First-principles data

CoP [Pnma]
functional: RPBE
Co spin magnetic moment ms: 0.00 Bohr magnetons

fluorite-type praseodymium dihydride
functional: r²SCAN
cell volume per atom: 14.3 Å^3/atom
expt.: volume 13.80 Å³/atom (diffraction)

fct iron platinum
functional: AM05
longitudinal sound velocity: 4.95 km s⁻¹
shear-wave speed: 2.74 km s⁻¹
Debye temperature θD: 380 K
expt.: FePt (L1_0, P4/mmm): Debye temperature 340 K (correlated Debye model)

scheelite-type lead tungsten oxide [I4_1/a]
functional: r2SCAN+D3
remark: D3 may have made this false
high-frequency dielectric constant ε∞: 4.63
expt.: electronic permittivity 4.3 (single crystal, in the basal plane, 293 K, infrared reflectivity oscillator fit)

wurtzite gallium mononitride
functional: SCAN
cell volume per atom: 11.4 Å^3/atom
expt.: volume 11.52 Å³/atom (diffraction)

Re2C [P6_3/mmc]
functional: optB88-vdW
a: 2.866 Å
lattice parameter c: 9.904 Å
expt.: a = 2.842, c = 9.858 Å (powder XRD)

CaFeSi2O6 [C2/c]
functional: PBE+D3
bulk elastic modulus: 118 GPa
expt.: bulk modulus 120 GPa (hedenbergite, single crystal, 298 K, adiabatic)

NaCl-type cerium(III) nitride
functional: optB88-vdW
heat of formation: -1.67 eV atom⁻¹
expt.: formation enthalpy -340.2 kJ/mol (oxide-melt drop solution calorimetry)

delafossite copper(I) chromite
functional: PBE+U
a: 3.035 Å
lattice parameter c: 17.102 Å
expt.: a = 2.973, c = 17.086 Å (delafossite 3R, ceramic, 300 K, hexagonal setting, powder XRD)

BaFe2Se3 [Pnma]
functional: vdW-DF2
heat of formation: -0.91 eV atom⁻¹

zinc blende gallium monoarsenide [F-43m]
functional: revPBE+D3
longitudinal sound velocity: 4.90 km s⁻¹
shear-wave speed: 2.85 km s⁻¹
Debye temperature θD: 330 K
expt.: longitudinal speed of sound 5.24 km/s, transverse speed of sound 3.35 km/s (300 K), Debye temperature 358 K (single crystal, 200 K, calorimetric)

anosovite-type tritantalum pentanitride
functional: r2SCAN+D4
remark: the highest of several in any direction
zone-center LO phonon frequency: 961 cm^-1

LuCoC2 [Amm2]
functional: GGA-PBEsol
a: 3.395 Å
b: 4.443 Å
lattice parameter c: 5.860 Å
expt.: a = 3.421, b = 4.488, c = 5.989 Å (295 K, powder X-ray diffraction, on the paper's own axes)

monoclinic diarsenic tritelluride
functional: AM05, Reuss's bound, as under hydrostatic pressure
bulk elastic modulus: 17 GPa
expt.: bulk modulus 24 GPa (powder, high-pressure X-ray diffraction)

LiSrAl3N4 (strontium lithium aluminum nitride) [P-1]
functional: r2SCAN+D3
a: 5.811 Å
b: 7.439 Å
lattice parameter c: 9.876 Å
α: 83.57 degrees
unit-cell angle β: 76.81 degrees
unit-cell parameter γ: 79.57 degrees

Ba3ThSe7 [Imm2]
functional: vdW-DF-cx
cell volume per atom: 30.8 Å^3/atom